Simulation summary

compound & symmetry & system & expt. & method & remark & conduction band minimum below the vacuum level [eV] \\
\hline
(11-20) Cs6O2ICl surface & P-6m2 & 8.1 Å film & - & PBE & - & 1.17 \\
AlVLi2O4 & - & thin (100)-oriented layer, about 10 Å thick (on the ordered crystal's own axes) & - & PBEsol & - & 2.42 \\
monoclinic ZrO2 & P21/c & (001) surface, 5.2 Å film & ZrO2 (phase not stated): electron affinity = 2.4 eV & HSE06@PBE & - & 2.44 \\
InGaAs2 & P3m1 & (11-20) surface, 8.4 Å film & - & r2SCAN+D3(BJ) & - & 3.94 \\
(1 1 0) GeSi2 surface & C2/m & 11.1 Å film, hydrogen-capped & - & PBE0@PBE & - & 3.03 \\
(1 0 0) sodium tellurite surface & Pma2 & 15.9 Å film & - & r2SCAN & - & 1.30 \\
(0 0 1) rock salt silver bromide surface & - & 5.8 Å film & AgBr (Fm-3m): electron affinity = 3.5 eV (approximate value) & PBE+D3(BJ) & - & 4.42 \\
W2MoS3Se3 & Cm & sheet, 1 layer & - & vdW-DF2 & doubtful & 4.15 \\
(11-20) ordered Mg0.5Zn0.5O surface & P3m1 & 9.8 Å film & - & SCAN & - & 3.39 \\
indium phosphide & - & thin (110)-oriented layer, about 8 Å thick & - & HSE06@PBE & - & 3.68 \\
Ba2YTaO6 & Fm-3m & (110) surface, 12.0 Å film & - & r2SCAN & - & 2.54 \\
(1 0 0) VCsAs2Te7 surface & C2 & 5.3 Å film & - & AM05 & - & 4.31 \\
15R-ZnS & R3m & (11-20) surface, 7.6 Å film & ZnS (phase not stated): electron affinity = 3.9 eV (300 K) & PBEsol & - & 3.52 \\
(11-20) SnHgNP surface & P3m1 & 3.9 Å film & - & PBEsol & - & 3.62 \\
Ge2S3Se & - & sheet & - & r2SCAN & doubtful & 5.64 \\
copper(I) iodide & P3m1 & freestanding sheet, 2 layers & CuI (F-43m): electron affinity = 2.1 eV & r2SCAN & - & 2.64 \\
orthorhombic germanium selenide & - & freestanding sheet, 1 layer & GeSe (Pnma): electron affinity = 4.27 eV (ionisation energy less the band gap) & r2SCAN & - & 3.31 \\
ordered GaTe0.5Se0.5 & P63mc & freestanding sheet, 2 layers & - & PBE+D3 & doubtful & 3.85 \\
PbSnSSe & R3m & (11-20) surface, 8.5 Å film & - & LDA & - & 3.88 \\
barium hydride chloride & - & thin (100)-oriented layer, about 9 Å thick, with Sr for the outermost Ba & - & PBEsol & - & 1.69 \\
(11-20) SnMgSSe surface & R3m & 5.9 Å film & - & PBE & - & 3.17 \\
BiSb3S3Te3 & - & freestanding sheet & - & PBE & doubtful & 4.21 \\
(11-20) ordered CdS0.8Se0.2 surface & R3m & 8.3 Å film & - & r2SCAN & - & 4.13 \\
(0 0 1) rock salt lead sulfide surface & - & 11.7 Å film & PbS (Fm-3m): electron affinity = 4.6 eV (300 K) & LDA & - & 3.55 \\